DFT results

Q: What does DFT-PBEsol give for rhombohedral Ba$_3$Ag$_2$ (R-3) (uniaxial [11-20] strain of +2%, laterally clamped)?
A: The average DOS within approximately ±0.4 eV of the Fermi level is 0.909 states/eV per atom, the elastic strain energy is 0.999 meV/atom and the uniaxial stress (tension positive) is 0.474 GPa.

Q: What does WC give for monoclinic MnVO$_4$ (P2$_1$/c)?
A: The average DOS within approximately ±0.4 eV of the Fermi level is 0.343 states/eV per atom, the spin polarization around the Fermi energy is 55.92 % and the largest local magnetic moment (spin contribution) is 3.017 μB.

Task: estimate the LDA+U result for CuRh2O4 (Fd-3m).
Answer: average DOS within approximately ±0.4 eV of the Fermi level 0.653 states/eV per atom, spin polarization around the Fermi energy -16.77 % and largest local magnetic moment (spin contribution) 0.123 μB
When CuRh2O4 (I41/amd) is measured, the ordered moment is 0.56 μB (for Cu, reduced by quantum fluctuations, at 4 K, by neutron diffraction, on a powder).

Q: What does DFT-PBEsol give for orthorhombic Ti$_2$NbMoAl$_{12}$ (Pmmm)?
A: The average DOS within approximately ±0.4 eV of the Fermi level is 0.301 states/eV per atom.

Task: estimate the DFT (r2SCAN) result for rhombohedral Li$_8$WO$_6$ (R-3) (remark: doubtful).
Answer: average DOS within approximately ±0.4 eV of the Fermi level 0.434 states/eV per atom

Task: estimate the BLYP result for hexagonal CrNb$_3$S$_6$ (P6$_3$22) ((10-10) in-plane biaxial strain of +1.5%).
Answer: average DOS within approximately ±0.4 eV of the Fermi level 0.254 states/eV per atom, spin polarization around the Fermi energy 52.43 % and largest local magnetic moment (spin contribution) 2.763 μB

Q: What does r2SCAN+D3(BJ) give for trigonal Al$_4$ZrC$_4$ (P-3m1) ([11-20]–[0001] shear strain: +1.5%)?
A: The average DOS within approximately ±0.4 eV of the Fermi level is 0.104 states/eV per atom.

Task: estimate the DFT-PBE result for rhombohedral Li$_3$Ni$_3$AgO$_8$ (R-3m) ((0001) in-plane biaxial strain of +3%) (remark: doubtful: the average over energy may be far from the value at the Fermi level itself, and can even change the other way).
Answer: average DOS within approximately ±0.4 eV of the Fermi level 0.489 states/eV per atom

Task: estimate the DFT (r2SCAN) result for CoNi3Si8 (Pmmm) (+0.75% biaxial strain in the (001) plane).
Answer: average DOS within approximately ±0.4 eV of the Fermi level 0.165 states/eV per atom, elastic strain energy 1.468 meV/atom and mean in-plane stress (negative in compression) 2.570 GPa

Q: What does DFT (r2SCAN) give for HfNb3O8 (Immm) (-2.4% biaxial strain in the (001) plane)?
A: The average DOS within approximately ±0.4 eV of the Fermi level is 0.351 states/eV per atom, the elastic strain energy is 28.08 meV/atom and the mean in-plane stress (negative in compression) is -16.47 GPa.

Task: estimate the DFT (LDA) result for trigonal ordered Sn$_{0.25}$Si$_{1.25}$Ge$_{0.5}$C (P3m1) ((10-10) in-plane biaxial strain of +0.5%).
Answer: average DOS within approximately ±0.4 eV of the Fermi level 0.159 states/eV per atom

Q: What does DFT-PBEsol give for monoclinic Ta$_3$Nb$_4$VN$_8$ (Cm) (under biaxial strain of +2.4% in the (001) plane, other dimensions fixed)?
A: The average DOS within approximately ±0.4 eV of the Fermi level is 0.141 states/eV per atom, the elastic strain energy is 29.22 meV/atom and the mean in-plane stress (negative in compression) is 17.73 GPa.